Computed values

According to PBEsol, MgBeGe$_{2}$As$_{4}$ (I$\bar{4}$2m, no. 121) (remark: without LO-TO splitting) has a highest Γ-point phonon frequency of 517 1/cm.

According to rVV10, downeyite (SeO$_{2}$) (remark: without LO-TO splitting) has a highest Γ-point phonon frequency of 868 1/cm.

At the PBEsol level, ordered Cd$_{0.5}$Hg$_{0.5}$Se$_{0.5}$Te$_{0.5}$ (R3m, no. 160) (+2% (0001) biaxial strain) (remark: without LO-TO splitting) shows a highest Γ-point phonon frequency of 166 1/cm.

At the PBEsol level, SnS$_{2}$ (Pbcn, no. 60) (remark: without LO-TO splitting) shows a highest Γ-point phonon frequency of 337 1/cm. Measurements on SnS2 (P-3m1) find a highest zone-centre phonon of 339 cm⁻¹ (single crystal, room-temperature far-infrared reflectivity).

According to HSE06, InCu$_{6}$Cd (P$\bar{6}$m2, no. 187) (remark: without LO-TO splitting) has a highest Γ-point phonon frequency of 204 1/cm.

At the LDA level, C$_{2}$INO (P$\bar{1}$, no. 2) (remark: without LO-TO splitting) shows a highest Γ-point phonon frequency of 2248 1/cm.

At the HSE06 level, Ag$_{4}$CaP$_{2}$ (Cmmm, no. 65) (+1.6% (001) biaxial strain) (remark: without LO-TO splitting) shows a highest Γ-point phonon frequency of 400 1/cm.

According to HSE06, SnNi$_{6}$Ta (P4/mmm, no. 123) (remark: without LO-TO splitting) has a highest Γ-point phonon frequency of 261 1/cm.

According to PBEsol, IrRhCdIn (F-43m) (remark: without LO-TO splitting) has a highest Γ-point phonon frequency of 189 1/cm.

According to PET-OMat-S (machine-learned potential), AuRu$_{2}$Y$_{3}$ (P4/mmm, no. 123) (remark: without LO-TO splitting) has a highest Γ-point phonon frequency of 199 1/cm.

At the PBEsol level, Al$_{2}$Ga$_{2}$N$_{3}$P (P3m1, no. 156) (-0.8% (0001) biaxial strain) (remark: without LO-TO splitting) shows a highest Γ-point phonon frequency of 716 1/cm.

According to PET-MAD-S 1.6 (machine-learned potential), Ga$_{3}$N$_{2}$As (P3m1, no. 156) (remark: without LO-TO splitting) has a highest Γ-point phonon frequency of 671 1/cm.

At the PBEsol level, GaZnAgSr (R3m, no. 160) (remark: without LO-TO splitting) shows a highest Γ-point phonon frequency of 191 1/cm.

According to HSE06, CrB2 (R-3m) (on the lattice of MoB2) (remark: without LO-TO splitting) has a highest Γ-point phonon frequency of 890 1/cm.

According to MACE-MPA-0 (machine-learned potential), RuLaSrBaO$_{6}$ (R3, no. 146) (ε_[11$\bar{2}$0] = +1.5%, uniaxial) (remark: not the ground state; without LO-TO splitting) has a highest Γ-point phonon frequency of 691 1/cm.

At the r2SCAN level, In3AlSb2As2 (R3m) (-2.4% biaxial strain in the (0001) plane) (remark: without LO-TO splitting) shows a highest Γ-point phonon frequency of 351 1/cm.

According to PBEsol, Pd$_{4}$ZrMg$_{3}$ (P4/mmm, no. 123) (remark: without LO-TO splitting) has a highest Γ-point phonon frequency of 293 1/cm.

At the PBEsol level, Sr2VWO6 (Fm-3m) (remark: not the ground state; without LO-TO splitting) shows a highest Γ-point phonon frequency of 679 1/cm.

At the HSE06 level, Na$_{3}$Fr$_{2}$I$_{2}$Br$_{3}$ (C2/m, no. 12) (remark: without LO-TO splitting) shows a highest Γ-point phonon frequency of 167 1/cm.

At the PET-MAD-S 1.6+D3(BJ) (machine-learned potential) level, CdBe$_{3}$S$_{3}$Se (R3m, no. 160) (remark: without LO-TO splitting) shows a highest Γ-point phonon frequency of 637 1/cm.

At the PBEsol level, Ru$_{2}$W$_{3}$NbC$_{3}$ (P3m1, no. 156) (remark: without LO-TO splitting) shows a highest Γ-point phonon frequency of 648 1/cm.

At the r2SCAN level, VSe (P$\bar{6}$m2, no. 187) (remark: without LO-TO splitting) shows a highest Γ-point phonon frequency of 302 1/cm.

At the SevenNet-l3i5 (machine-learned potential) level, Ga2TaNbO8 (Cmmm) (remark: without LO-TO splitting) shows a highest Γ-point phonon frequency of 764 1/cm.

According to r²SCAN+rVV10, Re$_{3}$WS$_{6}$Te$_{2}$ (P3m1, no. 156) (remark: without LO-TO splitting) has a highest Γ-point phonon frequency of 407 1/cm.